| crystal | symmetry | case | functional | remark | result | experimental value |
|---|---|---|---|---|---|---|
| SrCuSe2 | Cmcm, no. 63 | (001) biaxial strain, ε = +1.2% | HSE06 hybrid DFT | - | DOS within ~0.2 eV of E_F 0.088 states/eV per atom | - |
| MnRu3Al2 | P4/mmm, no. 123 | - | r2SCAN meta-GGA | not the ground state | DOS within ~0.2 eV of E_F 0.508 states/eV per atom; spin polarisation near the Fermi level 29.82 %; largest local spin magnetic moment μ_spin 3.208 Bohr magnetons | - |
| TiMo2Se6 | P3m1 | - | DFT-LDA | - | DOS within ~0.2 eV of E_F 0.205 states/eV per atom | - |
| Ru5Pt2Ni | R-3m, no. 166 | - | DFT (PBEsol) | - | DOS within ~0.2 eV of E_F 1.559 states/eV per atom; spin polarisation near the Fermi level 4.48 %; largest local spin magnetic moment μ_spin 0.421 Bohr magnetons | - |
| CoNi3 | P-6m2, no. 187 | +1.5% (0001) biaxial strain, out-of-plane dimension fixed | r2SCAN meta-GGA | - | DOS within ~0.2 eV of E_F 1.201 states/eV per atom; average v_F 2.955 10⁵ m/s; spin polarisation near the Fermi level -76.23 %; largest local spin magnetic moment μ_spin 2.014 Bohr magnetons; average of the two in-plane principal stresses (tension taken as positive) 7.578 GPa | unstrained CoNi3 (alloy, Fm-3m): ordered moment = 1.9 μB (for Co, neutron diffuse scattering) |
| Ti2W2AgCu5 | P4mm, no. 99 | - | r2SCAN+rVV10 | - | DOS within ~0.2 eV of E_F 0.425 states/eV per atom; spin polarisation near the Fermi level 9.03 %; largest local spin magnetic moment μ_spin 0.316 Bohr magnetons | - |
| Rb2IrCl2Br4 | I4/mmm, no. 139 | in the unit cell of Cs2IrCl2Br4 | r2SCAN meta-GGA | - | DOS within ~0.2 eV of E_F 0.677 states/eV per atom; spin polarisation near the Fermi level -94.56 %; largest local spin magnetic moment μ_spin 0.612 Bohr magnetons | - |
| Al4Fe2IrRh | P4/mmm, no. 123 | in the unit cell of Ti4Fe2IrRh | r2SCAN meta-GGA | - | DOS within ~0.2 eV of E_F 0.581 states/eV per atom; spin polarisation near the Fermi level -64.09 %; largest local spin magnetic moment μ_spin 1.265 Bohr magnetons | - |